Computed values

1. Sn$_{2}$GeSiO$_{8}$ (Cmmm, #65), +1.2% [001] uniaxial strain: HSE06@PBE calculated smallest direct gap 3.204 eV
2. Sn3S2Se4, sheet, +0.8% biaxial strain in its plane: DFT-HSE06 (remark: doubtful) ionization energy 6.56 eV
3. SnGeSiN$_{4}$ (P2$_{1}$/m, #11), -3% (001) biaxial strain, out-of-plane dimension fixed: MACE-MPA-0+D3(BJ) (machine-learned potential) energy relative to the unstrained cell 28.51 meV/atom, mean in-plane stress, positive in tension -12.30 GPa
4. Fe$_{2}$CoMn (R3m, #160): DFT-r2SCAN (remark: doubtful: it includes the strain energy of another functional's geometry) formation energy 0.20 eV per atom
5. YSc$_{2}$N$_{3}$ (P$\bar{3}$m1, #164): MACE-MPA-0 (machine-learned potential) (remark: without LO-TO splitting) highest zone-center phonon 626 cm⁻¹
6. Cd$_{5}$Se$_{2}$Te$_{3}$ (R3m, #160): DFT-PBE lattice constant a 4.571 Å, lattice constant c 55.89 Å, density 5.432 g/cm³, mean distance to the nearest neighbour 2.769 Å
7. Sn$_{2}$GeSb (Cm, #8): DFT-PBEsol density 7.153 g/cm³, mean distance to the nearest neighbour 2.820 Å, lattice constant a 6.379 Å, lattice constant b 5.756 Å, lattice constant c 6.263 Å, β of the conventional cell 119.3 °
8. SnSi$_{5}$ (P3m1, #156), +2.4% isotropic strain within the (0001) plane: DFT-PBEsol energy relative to the unstrained cell 13.81 meV/atom, mean in-plane stress, positive in tension 4.002 GPa
9. Sc$_{7}$GaN$_{8}$ (C2/m, #12): DFT-PBE (remark: doubtful: the gap is so narrow that the bands may be inverted) electron effective mass 0.27 electron masses
10. cobalt (Fm$\bar{3}$m, #225): DFT-PBE (remark: doubtful) density of states within about 0.2 eV of the Fermi level 1.189 states/eV per atom, Young's modulus (Hill average) 261.5 GPa, elastic constant C11 291.3 GPa, elastic constant C12 170.5 GPa, Poisson's ratio (Hill average) 0.293, longitudinal speed of sound in a polycrystal 6.202 km/s; vs expt.: Young's modulus 199.7 GPa (β (fcc), 298 K), C11 225 GPa (298 K), C12 160 GPa (298 K), Poisson's ratio 0.337 (β (fcc), 298 K); Co (hcp, P63/mmc): longitudinal speed of sound 5798 m/s (polycrystal)
11. Rb$_{2}$LiBiCl$_{6}$ (P4/mmm, #123): DFT-PBE volume 32.3 Å³ per atom
12. Al$_{7}$P$_{4}$As$_{3}$ (R3m, #160), R3m chemical order, 43% hetero-pairs: DFT (LDA) (remark: doubtful: it includes the strain energy of another functional's geometry) formation energy -0.55 eV per atom